formula, symmetry, case, theory, remark, result, expt.
Mg3STe2, "Imm2, no. 44", -, DFT (PBEsol), -, static k value 7.9, -
BaN2, "I4/mmm, no. 139", -, PET-OMAD-S (machine-learned potential), without LO-TO splitting, highest Γ-point phonon frequency 1581 cm⁻¹, -
BaCu2As2, P4/nmm, -, PET-OMAD-S (machine-learned potential), -, atomic volume 19.3 Å3/atom, -
NiRh5, "P4/mmm, no. 123", -, BEEF-vdW, -, formation energy per atom 0.02 eV atom⁻¹, -
NY2, "I41/amd, no. 141", -, PET-OMat-S (machine-learned potential), -, atomic volume 20.9 Å3/atom, -
Pd4Sn, "Cmmm, no. 65", -, HSE06 hybrid DFT, -, atomic volume 17.4 Å3/atom, -
LiCdP, R-3m, -, r2SCAN meta-GGA, -, formation energy per atom -0.53 eV atom⁻¹, -
AlGa2PSb2, "I-4m2, no. 119", -, DFT (PBEsol), -, isotropic aggregate VS 2.692 km s⁻¹; Debye temperature derived from elastic moduli 301.7 K, -
Mg2O6SrTe, "R-3, no. 148", pressure: 10 GPa, DFT (PBEsol), -, static k value 11.0, -
2H-MoTe2, P63/mmc, -, rVV10, -, minimum optical phonon frequency ω_min at the Γ point (imaginary modes negative) 22.92 cm⁻¹; orientation-averaged phonon thermal conductivity at 300 K 13.94 W/m-K; κL perpendicular to c at 300 K 19.84 W/m-K; average lattice thermal conductivity of the isotopically pure crystal at 300 K 14.82 W/m-K, "thermal conductivity 2.5 W/(m K) (single crystal, along c, 300 K, TDTR), thermal conductivity 19 W/(m K) (single crystal, in the basal plane, 300 K, beam-offset TDTR)"
rhombohedral BaBiO3, -, -, r2SCAN+D3(BJ), -, atomic volume 16.4 Å3/atom, volume 16.58 Å³/atom (diffraction)
BaCaGe2O6, "Fm-3m, no. 225", -, HSE06 hybrid DFT, -, atomic volume 11.2 Å3/atom, -
HfNZr2, "P63/mmc, no. 194", in the unit cell of Zr2TiN, HSEsol, -, calculated Eg 0.00 eV, -
IrPb2, "Fm-3m, no. 225", -, DFT-LDA, -, atomic volume 23.5 Å3/atom, -
CsNbCl6, R-3, at 4 GPa, PET-MAD-S 1.6 (machine-learned potential), -, minimum optical phonon frequency ω_min at the Γ point (imaginary modes negative) 71.14 cm⁻¹, -
Ag3BiMg2O6, "C2/m, no. 12", in the unit cell of Na3Mg2BiO6, DFT (PBEsol), -, DOS near EF (about ±0.4 eV) 0.234 states/eV per atom, -
InSiTe3, P-31m, -2.4% uniaxial strain along [1-100], MACE-MPA-0+D3(BJ) (machine-learned potential), without LO-TO splitting, highest Γ-point phonon frequency 493 cm⁻¹, -
BaSr3In4N4, I4mm, -, PET-OMAD-S (machine-learned potential), -, polycrystalline shear modulus in the Voigt-Reuss-Hill approximation 35.04 GPa; VRH Young's modulus 88.09 GPa; highest phonon frequency at q = 0 for the cell used in the calculation 588.2 cm⁻¹; SrInN–BaInN mixing energy (P4/nmm endmembers as reference) 16.38 meV/atom; Poisson's ratio (Voigt–Reuss–Hill average) 0.257; longitudinal sound velocity vl (polycrystalline) 4.226 km s⁻¹, -
Ag2Ga2Mg2S3Se3, "P1, no. 1", -, r2SCAN0, -, MgAgGaSe3–MgAgGaS3 mixing energy (Cm endmembers as reference) 4.826 meV/atom, -
Ag2GeHgS2Te2, "C2, no. 5", -, sX-LDA, -, conduction-band effective mass 0.08 m_e, -
S4Se2Ti2Zr, "P3m1, no. 156", -, rVV10, -, minimum optical phonon frequency ω_min at the Γ point (imaginary modes negative) 24.85 cm⁻¹, -
Nb3Rh, "Pm-3n, no. 223", under biaxial strain of -2% in the (111) plane, r2SCAN meta-GGA, -, atomic volume 16.7 Å3/atom, unstrained Nb3Rh (Pm-3n): volume 16.73 Å³/atom (diffraction)
S2Se4Zr3, "P3m1, no. 156", -, MACE-MPA-0+D3(BJ) (machine-learned potential), -, atomic volume 23.8 Å3/atom, -
VFe2Rh, I4/mmm, -, DFT-LDA, doubtful: it includes the strain energy of another functional's geometry, formation energy per atom -0.16 eV atom⁻¹, -